First-principles data

Task: estimate the Stillinger-Weber (force field) result for ZnHgSeTe (Pmm2).
Answer: volume 28.0 Å³/atom

Task: estimate the MACE-MPA-0 (machine-learned potential) result for Cd<sub>7</sub>Sn (P4/mmm, no. 123).
Answer: volume 23.6 Å³/atom

Task: estimate the MACE-MPA-0 (machine-learned potential) result for Mn<sub>3</sub>IrAl<sub>3</sub>Sn (P-6m2, no. 187).
Answer: volume 14.5 Å³/atom

Task: estimate the SevenNet-l3i5 (machine-learned potential) result for MgZn<sub>2</sub>O<sub>3</sub> (C2, no. 5).
Answer: volume 12.3 Å³/atom

Task: estimate the PBEsol result for NiAs-type PtPb.
Answer: volume 21.9 Å³/atom
Experiment gives it a volume of 21.49 Å³/atom (diffraction).

Task: estimate the SevenNet-l3i5+D3(BJ) (machine-learned potential) result for SnZnO<sub>2</sub> (P4mm, no. 99) (external pressure of 1 GPa).
Answer: volume 15.2 Å³/atom

Task: estimate the SevenNet-l3i5 (machine-learned potential) result for Hf<sub>2</sub>TiMoSi<sub>4</sub> (Pm, no. 6) (biaxially strained by +2% in the (001) plane).
Answer: volume 16.1 Å³/atom

Task: estimate the PET-OMat-S (machine-learned potential) result for paraelectric LiNbO<sub>3</sub> (external pressure of 2.5 GPa).
Answer: volume 10.9 Å³/atom
Experimentally, LiNbO3 (R-3c) at ambient pressure has a volume of 10.29 Å³/atom (diffraction).

Task: estimate the SevenNet-l3i5 (machine-learned potential) result for Ga2NSb (P-4m2) (remark: doubtful: it relaxed to a cell whose proportions differ from the given one's by over 8%).
Answer: volume 18.8 Å³/atom

Q: What does PBEsol give for ordered PbHf<sub>0.5</sub>Ti<sub>0.5</sub>O<sub>3</sub> (I4mm, no. 107) (biaxially strained by -2% in the (100) plane)?
A: The volume is 12.8 Å³/atom.

Q: What does PET-OMAD-S (machine-learned potential) give for In6PAs3Sb2 (Cm)?
A: The volume is 24.4 Å³/atom.

Q: What does PET-OMAD-S (machine-learned potential) give for hexagonal La<sub>2</sub>O<sub>3</sub> (biaxially strained by -1.5% in the (0001) plane) (remark: doubtful: it relaxed to a cell whose proportions differ from the given one's by over 8%)?
A: The volume is 15.7 Å³/atom.
As measured, unstrained La2O3 (Ia-3) has a volume of 18.62 Å³/atom (diffraction).

Q: What does WC give for WP (P6<sub>3</sub>mc, no. 186)?
A: The volume is 16.0 Å³/atom.
Experiment gives WP (Pnma) a volume of 14.39 Å³/atom (diffraction).

Task: estimate the PET-MAD-S 1.6 (machine-learned potential) result for ZrGe<sub>3</sub>Si<sub>2</sub>N<sub>8</sub> (C2, no. 5).
Answer: volume 11.2 Å³/atom

Task: estimate the r2SCAN+D4 result for monoclinic BaBiO<sub>3</sub> (C2/m, no. 12) (biaxially strained by +3% in the (100) plane).
Answer: volume 17.2 Å³/atom
Experiment gives unstrained BaBiO3 (C2/m) a volume of 16.35 Å³/atom (diffraction).

Q: What does PET-OMat-S (machine-learned potential) give for MnCuB8 (C2/m) (at 1.5 GPa)?
A: The volume is 7.7 Å³/atom.